Computed values

- L12 Co<sub>3</sub>Ti, +2.4% isotropic strain within the (110) plane: MEAM (force field) atomic volume 12.1 A^3/atom; vs expt.: unstrained Co3Ti (Pm-3m): volume 11.80 Å³/atom (diffraction)
- In<sub>2</sub>LiPt (No. 225): WC atomic volume 17.4 A^3/atom
- Cu<sub>2</sub>HgSe<sub>2</sub>SnTe<sub>2</sub> (No. 42), -0.5% [010] uniaxial strain: DFT-HSE06 atomic volume 27.6 A^3/atom
- Ag<sub>2</sub>MgTe<sub>2</sub> (No. 164): DFT-r2SCAN atomic volume 25.2 A^3/atom
- HgS<sub>3</sub>Zn<sub>2</sub> (No. 160): MS0 atomic volume 21.7 A^3/atom
- CoRh<sub>2</sub>Ti<sub>3</sub> (No. 123): BEEF-vdW atomic volume 14.5 A^3/atom
- AlIn<sub>2</sub>MgSr<sub>2</sub> (No. 1): DFT (LDA) atomic volume 27.0 A^3/atom
- Ag<sub>3</sub>AuLa<sub>2</sub>Si<sub>4</sub> (No. 21): DFT-PBEsol atomic volume 19.1 A^3/atom
- Ca<sub>2</sub>O<sub>3</sub>Sr (No. 164), at a pressure of 2 GPa: rigid-ion Morse (force field) atomic volume 14.4 A^3/atom
- In<sub>3</sub>Te<sub>2</sub> (No. 12): MACE-MPA-0 (machine-learned potential) atomic volume 32.0 A^3/atom
- Ga6Se5S (Cm): HSE06+D3(BJ) atomic volume 23.2 A^3/atom
- Ca<sub>2</sub>Cl<sub>6</sub>CsNa (No. 146): BLYP atomic volume 31.7 A^3/atom
- Cd<sub>2</sub>Se<sub>3</sub>Te<sub>2</sub>Zn<sub>3</sub> (No. 160), -1% isotropic strain within the (11-20) plane: HISS+SOC atomic volume 26.9 A^3/atom
- M-NbO<sub>4</sub>Y: PET-OMat-S (machine-learned potential) atomic volume 12.7 A^3/atom; vs expt.: volume 12.22 Å³/atom (diffraction)
- SrZn2O3 (Immm), -4.5% biaxial strain in the (001) plane: MACE-MPA-0 (machine-learned potential) atomic volume 12.2 A^3/atom
- Au<sub>2</sub>Cd<sub>2</sub>MgY (No. 164): r2SCAN+D3(BJ)-ATM+SOC atomic volume 20.7 A^3/atom